Computed values

TiSnSi$_8$C$_{10}$ in Pm | HSE06 | computed band gap 2.2 eV
Tl4In4I3ClBr4 in I4mm | MACE-MPA-0 (machine-learned potential) (remark: doubtful: the cell and its end members may not have kept one structure) | energy of mixing from TlInClBr and TlInIBr in the P4mm structure 5.474 meV/atom
corundum-type indium(III) oxide in R$\bar{3}$c, (0001) slab, t$_{film}$ = 7.4 Å | PBE | ionization potential 6.5 eV [lab value: In2O3 (Ia-3): ionisation energy 8.15 eV]
Cu$_3$TaSeS$_3$ in R3m | PBE | electron effective mass 1.24 m_e
PdNiSi in P$\bar{6}$2m, (10$\bar{1}$0) slab, t$_{film}$ = 21.3 Å | PBEsol | density of states within about 0.2 eV of the Fermi level 0.286 states/eV per atom
CaF2, (111) film, about 9 Å thick, with Cl for the outermost F | r2SCAN | mean distance to the nearest neighbour 2.436 Å | height between the outermost atoms 9.432 Å | distance from a replaced site to the nearest atom of the rest of the film 2.698 Å
PtAl in P4/mmm | PBE | volume 15 Å³/atom
ordered Hg$_{0.5}$Zn$_{0.5}$Te in P3m1 | PBE+D4 | computed gap between filled and empty levels 0.045 eV
ThCu$_2$Si$_2$ in I4/mmm, Sr$_\text{Th}$ center, 1 in every 5 substituted | r²SCAN+D3(BJ)-ATM | substitution energy 0.8 eV
NbRu2Al in P4/mmm, (110) surface, 4.4 Å film | AM05 | work function 4.5 eV
ordered Sn$_{0.5}$Si$_{0.5}$O$_2$ in C2 | HSE06@PBE | computed band gap 4.3 eV
Sc4In2AlN7 in R3m, neutral In-on-Sc antisite (site 2 of 4), 42-atom cell, from the pure elements | PBEsol (remark: doubtful: it includes the strain energy of another functional's geometry) | formation energy 4.7 eV
ordered GaSe$_{0.25}$S$_{0.75}$ in Cm, two-dimensional structure, number of layers: 1 | PBEsol+D3(BJ) | hole mass (harmonic mean over directions) 4.243 m_e
Janus SnSSe, two-dimensional structure, 4 ML | HSE06@PBE | computed smallest direct gap 1.486 eV
ZrSb in P2$_1$3, (001) slab, t$_{film}$ = 11.2 Å | BLYP | density of states within about 0.4 eV of the Fermi level 0.599 states/eV per atom
Na2S in Fm-3m, (110) surface, 6.8 Å film | PBEsol (remark: doubtful: it includes the strain energy of another functional's geometry) | surface energy 0.4 J/m2
GeO2 in Pa-3, (001) surface, 4.8 Å film | LDA | computed band gap 1.0 eV [lab value: bulk GeO2 (rutile, P42/mnm): band gap 4.68 eV (10 K, optical absorption)]
HfI4 in P2/c | PBE+D3(BJ) | volume 40 Å³/atom [lab value: HfI4 (C2/c): volume 40.23 Å³/atom (diffraction)]
niobium metal, Zr$_\text{Nb}$ center, 1 in every 32 substituted | PBEsol (remark: doubtful) | density of states within about 0.4 eV of the Fermi level 1.375 states/eV per atom
rocksalt scandium antimonide in Fm$\bar{3}$m, V$_\text{Sb}^{×}$ center, 32-atom simulation cell | PBE | mean outward shift of the defect site's first shell of neighbours 0.046 Å | largest shift of a host atom 0.046 Å
Fe$_2$PtPd in Pmmm, (110) slab, t$_{film}$ = 4.3 Å | vdW-DF | magnetic moment 1.7 μB/atom
boron thiophosphate in I$\bar{4}$ | PBEsol | volume 19 Å³/atom [lab value: BPS4 (I222): volume 22.15 Å³/atom (diffraction)]
HfTiSi4 in F222, (110) surface, 8.5 Å film | PBE | surface energy 2.1 J/m2
ordered PdGe$_{0.5}$Si$_{0.5}$ in Pmn2$_1$, (100) slab, t$_{film}$ = 3.5 Å | PBEsol | density of states within about 0.2 eV of the Fermi level 0.415 states/eV per atom
SiGeN2O in P21, (100) surface, 9.5 Å film | HSE06@PBE | electron affinity 3.1 eV
TiMoC in P3m1 | PET-OMAD-S (machine-learned potential) (remark: without LO-TO splitting) | highest zone-center phonon 672 cm-1
lithium hydroxide in P4/nmm, Pb$_\text{Li}$ center, 1-in-8 doping, with -1% equibiaxial strain parallel to (001) | PBE | net spin moment of the cell 0.998 μB | largest spin moment on one atom 0.849 μB
ordered Cd$_{0.25}$Mg$_{0.5}$Zn$_{0.25}$Se in P$\bar{4}$2m | WC | hole mass (harmonic mean over directions) 0.345 m_e | shear modulus (Hill average) 16.11 GPa | Young's modulus (Hill average) 43.68 GPa | highest zone-centre vibration of the computed cell 300.8 cm⁻¹ | Poisson's ratio (Hill average) 0.355 | longitudinal speed of sound in a polycrystal 4.096 km/s
Cu3N in Pm-3m | mBJ | computed widest gap near the Fermi level 0.242 eV | computed gap between filled and empty levels 0.242 eV [lab value: band gap 1.75 eV]
ruthenium metal in Fm$\bar{3}$m, (001) slab, t$_{film}$ = 3.8 Å | PET-OMat-S (machine-learned potential) | surface energy 2.9 J/m2
ordered Hg$_{0.5}$Zn$_{0.5}$Se$_{0.5}$Te$_{0.5}$ in R3m, Se$_\text{Hg}^{×}$ center, pure-element reservoirs, 28-atom supercell | MACE-MPA-0 (machine-learned potential) | formation energy 0.7 eV
ordered BaSe$_{0.75}$S$_{0.25}$ in Pm$\bar{3}$m | PET-OMat-S (machine-learned potential) | shear modulus (Hill average) 21.54 GPa | Young's modulus (Hill average) 54.04 GPa | highest zone-centre vibration of the computed cell 130.8 cm⁻¹ | energy of mixing from BaS and BaSe in the Fm-3m structure 8.819 meV/atom | Poisson's ratio (Hill average) 0.254 | longitudinal speed of sound in a polycrystal 3.748 km/s